formula & symmetry & theory & remark & result & experimental value \\
\hline
C14 TaCo$_{2}$ & - & r²SCAN & the magnetic order is undecided & maximum on-site magnetic moment 1.70 μB; J$_{s}$ 0.96 T; spin polarization ratio at the Fermi energy (absolute value) 10 %; E(lowest non-FM order) − E(FM) 2 meV per magnetic atom & - \\
CaFe2Si2 & I4/mmm & revTPSS & - & maximum on-site magnetic moment 1.07 μB; J$_{s}$ 0.32 T; spin polarization ratio at the Fermi energy (absolute value) 53 %; E(lowest non-FM order) − E(FM) 11 meV per magnetic atom & - \\
Ba5 Cr5 O14 & P$\bar{3}$m1 & r²SCAN & - & maximum on-site magnetic moment 2.26 μB; J$_{s}$ 0.00 T; E(lowest non-FM order) − E(FM) -83 meV per magnetic atom & ordered moment = 1.4 μB (5-layer polytype, for Cr, 5 K, neutron powder diffraction) \\
Co1 Tc1 Ti2 & Fm$\bar{3}$m & r²SCAN & - & maximum on-site magnetic moment 1.00 μB; J$_{s}$ 0.00 T; spin polarization ratio at the Fermi energy (absolute value) 0.00 %; E(lowest non-FM order) − E(FM) -27 meV per magnetic atom & - \\
Al6 Fe5 & Immm & r²SCAN & - & maximum on-site magnetic moment 2.47 μB; J$_{s}$ 0.00 T; spin polarization ratio at the Fermi energy (absolute value) 0.00 %; E(lowest non-FM order) − E(FM) -17 meV per magnetic atom & - \\
Lu6 Mn23 & Fm$\bar{3}$m & r²SCAN & - & maximum on-site magnetic moment 3.75 μB; J$_{s}$ 0.82 T; spin polarization ratio at the Fermi energy (absolute value) 64 % & saturation moment per atom = 0.317 μB \\
Mn4RuAl5 & Pmmm & r²SCAN & - & maximum on-site magnetic moment 3.21 μB; J$_{s}$ 0.00 T; spin polarization ratio at the Fermi energy (absolute value) 0.00 %; E(lowest non-FM order) − E(FM) -17 meV per magnetic atom & - \\
Cu4 Gd1 In1 & F$\bar{4}$3m & r²SCAN & - & maximum on-site magnetic moment 7.06 μB; J$_{s}$ 0.00 T; spin polarization ratio at the Fermi energy (absolute value) 0.00 %; E(lowest non-FM order) − E(FM) -7 meV per magnetic atom & ordered moment = 6.9 μB (for Gd, 2 K, hot-neutron powder diffraction) \\
Mg5 O6 V1 & C2/m & r²SCAN+U & - & maximum on-site magnetic moment 2.24 μB; J$_{s}$ 0.00 T; E(lowest non-FM order) − E(FM) -4 meV per magnetic atom & - \\
Cr2 O6 U1 & P$\bar{3}$1m & r²SCAN+U & - & maximum on-site magnetic moment 2.36 μB; J$_{s}$ 0.00 T; E(lowest non-FM order) − E(FM) -39 meV per magnetic atom & - \\
NbV3O8 & Cmmm & r²SCAN+U & - & maximum on-site magnetic moment 1.42 μB; J$_{s}$ 0.37 T; E(lowest non-FM order) − E(FM) 4 meV per magnetic atom & - \\
Ba1 Mn2 O9 P2 & C2 & r²SCAN+U & the magnetic order is undecided & maximum on-site magnetic moment 3.26 μB; J$_{s}$ 0.50 T; E(lowest non-FM order) − E(FM) 0.0 meV per magnetic atom & - \\
Mg1 N1 Sc2 & Cmcm & r²SCAN & the magnetic order is undecided & maximum on-site magnetic moment 0.10 μB; J$_{s}$ 0.08 T; spin polarization ratio at the Fermi energy (absolute value) 17 %; E(lowest non-FM order) − E(FM) 2 meV per magnetic atom & - \\
C1 Se2 Ti6 & P$\bar{6}$2m & r²SCAN & - & maximum on-site magnetic moment 0.32 μB; J$_{s}$ 0.17 T; spin polarization ratio at the Fermi energy (absolute value) 43 %; E(lowest non-FM order) − E(FM) 7 meV per magnetic atom & - \\
Eu1 I4 Sn1 & P2/m & r²SCAN & the magnetic order is undecided & maximum on-site magnetic moment 6.93 μB; J$_{s}$ 0.30 T; E(lowest non-FM order) − E(FM) 0.0 meV per magnetic atom & - \\
CrB-type YCo & - & r²SCAN & - & maximum on-site magnetic moment 1.48 μB; J$_{s}$ 0.00 T; spin polarization ratio at the Fermi energy (absolute value) 0.00 %; E(lowest non-FM order) − E(FM) -65 meV per magnetic atom & YCo (amorphous): saturation moment per atom = 0.3 μB (film, 4.2 K) \\
Fe2 Na1 Si2 & I4/mmm & r²SCAN & - & maximum on-site magnetic moment 1.95 μB; J$_{s}$ 0.53 T; spin polarization ratio at the Fermi energy (absolute value) 18 %; E(lowest non-FM order) − E(FM) 7 meV per magnetic atom & - \\
Pd2 Sc7 Te2 & Imm2 & r²SCAN & the magnetic order is undecided & maximum on-site magnetic moment 0.09 μB; J$_{s}$ 0.03 T; spin polarization ratio at the Fermi energy (absolute value) 3 %; E(lowest non-FM order) − E(FM) 1 meV per magnetic atom & - \\
CaCu5-type GdFe$_{5}$ & P6/mmm & r²SCAN & - & maximum on-site magnetic moment 7.41 μB; J$_{s}$ 0.65 T; spin polarization ratio at the Fermi energy (absolute value) 62 %; E(lowest non-FM order) − E(FM) -92 meV per magnetic atom & saturation magnetisation = 0.691 T (CaCu5 type, 0 K) \\
spinel HgCr$_{2}$O$_{4}$ & - & r²SCAN+U & - & maximum on-site magnetic moment 2.50 μB; J$_{s}$ 0.85 T; E(lowest non-FM order) − E(FM) 3 meV per magnetic atom & ordered moment = 1.74 μB (for Cr, assuming a single magnetic phase, at a low temperature, by neutron diffraction, on a polycrystal) \\
Mn1 O6 Sr1 Te1 & P312 & r²SCAN+U & - & maximum on-site magnetic moment 2.62 μB; J$_{s}$ 0.00 T; E(lowest non-FM order) − E(FM) -1 meV per magnetic atom & - \\
TiFe14Al & Cmmm & r²SCAN & - & maximum on-site magnetic moment 2.82 μB; J$_{s}$ 2.05 T; spin polarization ratio at the Fermi energy (absolute value) 28 % & - \\
Ba2 Ca1 Co1 Cr2 F14 & C2/c & r²SCAN+U & the magnetic order is undecided & maximum on-site magnetic moment 2.62 μB; J$_{s}$ 0.13 T; E(lowest non-FM order) − E(FM) -4 meV per magnetic atom & - \\
Pu1 Si3 V1 & P6$_{3}$/mmc & r²SCAN & - & maximum on-site magnetic moment 4.86 μB; J$_{s}$ 0.00 T; spin polarization ratio at the Fermi energy (absolute value) 0.00 %; E(lowest non-FM order) − E(FM) -76 meV per magnetic atom & - \\
Fe8Al2Ge & C2/m & r²SCAN & - & maximum on-site magnetic moment 2.72 μB; J$_{s}$ 1.73 T; spin polarization ratio at the Fermi energy (absolute value) 33 %; E(lowest non-FM order) − E(FM) 51 meV per magnetic atom & - \\
Cl2 Ni3 O10 Se4 & C2/m & r²SCAN+U & - & maximum on-site magnetic moment 1.70 μB; J$_{s}$ 0.08 T; E(lowest non-FM order) − E(FM) -2 meV per magnetic atom & - \\
Co2 Fe1 Mn1 & Fm$\bar{3}$m & r²SCAN & - & maximum on-site magnetic moment 3.14 μB; J$_{s}$ 2.31 T; spin polarization ratio at the Fermi energy (absolute value) 28 %; E(lowest non-FM order) − E(FM) 258 meV per magnetic atom & - \\
Co4 Fe3 Ge1 & P4/mmm & r²SCAN & - & maximum on-site magnetic moment 3.15 μB; J$_{s}$ 1.99 T; spin polarization ratio at the Fermi energy (absolute value) 28 %; E(lowest non-FM order) − E(FM) 191 meV per magnetic atom & - \\
Cr4 Ge1 Se8 & F$\bar{4}$3m & r²SCAN & the magnetic order is undecided & maximum on-site magnetic moment 2.88 μB; J$_{s}$ 0.00 T; spin polarization ratio at the Fermi energy (absolute value) 0.00 %; E(lowest non-FM order) − E(FM) -1 meV per magnetic atom & - \\
Ba3Ir & Pnma & r²SCAN & - & maximum on-site magnetic moment 0.02 μB; J$_{s}$ 0.02 T; spin polarization ratio at the Fermi energy (absolute value) 1 % & - \\
Gd1 I6 K2 Tl1 & P2$_{1}$/c & r²SCAN+rVV10 & the magnetic order is undecided & maximum on-site magnetic moment 7.00 μB; J$_{s}$ 0.19 T; E(lowest non-FM order) − E(FM) 0.0 meV per magnetic atom & - \\
Al3 Fe2 Si1 & Fd$\bar{3}$m & r²SCAN & - & maximum on-site magnetic moment 1.27 μB; J$_{s}$ 0.00 T; spin polarization ratio at the Fermi energy (absolute value) 0.00 %; E(lowest non-FM order) − E(FM) -39 meV per magnetic atom & - \\